First-principles data

## CuLa₂Ni₂ [Immm]
r2SCAN+rVV10 results
mean atomic volume: 19.2 Å3/atom

## MoTa₁₀W [C2/m]
EAM (force field) results
mean atomic volume: 17.6 Å3/atom

## CdHg₃SSeTe₂ [Amm2]
PET-OMAD-S (machine-learned potential) results
mean atomic volume: 30.6 Å3/atom

## K₂CN₂ (potassium cyanamide) [C2/m]
HSE06 hybrid DFT results
mean atomic volume: 18.3 Å3/atom

## AsCd₂Sb₃SiSn [P1]
r2SCAN meta-GGA results
mean atomic volume: 30.9 Å3/atom

## Al₄Au₃Ca₂Pt₃ [Cmmm]
r2SCAN meta-GGA results
mean atomic volume: 18.5 Å3/atom

## Al2PAs [Pmc21]
r2SCAN meta-GGA results
mean atomic volume: 21.7 Å3/atom

## F₂Fe₂OPb₂S₂ [I4/mmm], (001) plane strained biaxially by -2%
BEEF-vdW results
mean atomic volume: 16.8 Å3/atom

## AlIn₇P₈ [R3m]
GFN1-xTB (tight binding) results
mean atomic volume: 25.9 Å3/atom

## InSb3Se4Te2 [R3m]
r2SCAN+rVV10 results
mean atomic volume: 28.5 Å3/atom

## CuInLa₄ [P4/mmm]
GGA-PBEsol results
mean atomic volume: 28.6 Å3/atom

## Ni₁₀SiSn [C2/m]
HSE06 hybrid DFT results
remark: doubtful: the cell isn't fully relaxed
mean atomic volume: 11.6 Å3/atom

## RbK2NaBr4 [P2/m], -1.5% biaxial strain in the (001) plane
optPBE-vdW results
mean atomic volume: 35.2 Å3/atom

## AuBiCaSr [F4̄3m]
N12 results
mean atomic volume: 28.9 Å3/atom

## Mg₃Zn₂ [Immm]
HSE06 hybrid DFT results
mean atomic volume: 19.7 Å3/atom

## BeGeNa₂S₄ [I4̄]
r2SCAN meta-GGA results
mean atomic volume: 20.7 Å3/atom

## C₂Cr₂Nb [R3̄m], under uniaxial strain of +1.5% in the [11̄00] direction
SevenNet-l3i5 (machine-learned potential) results
mean atomic volume: 10.6 Å3/atom

## Cd₃HgMgO₅ [P1]
HSE06 hybrid DFT results
mean atomic volume: 15.5 Å3/atom

## wurtzite aluminum nitride, under uniaxial strain of +1% in the [0001] direction
r2SCAN meta-GGA results
mean atomic volume: 10.4 Å3/atom
measured: unstrained AlN (P63mc): volume 10.43 Å³/atom (diffraction)

## Ag₂Cl₆GePb [R3]
SevenNet-0 (machine-learned potential) results
mean atomic volume: 28.9 Å3/atom

## CdK₄P₂ [R3̄m]
DFT-LDA results
mean atomic volume: 32.9 Å3/atom

## SiBiSe3 [R-3]
rVV10 results
mean atomic volume: 28.1 Å3/atom

## Al₅Ga₂N₇ [R3m]
r2SCAN meta-GGA results
mean atomic volume: 10.7 Å3/atom

## F₈SiSr₂ [C2/m], under uniaxial strain of +1% in the [001] direction
TM results
mean atomic volume: 14.1 Å3/atom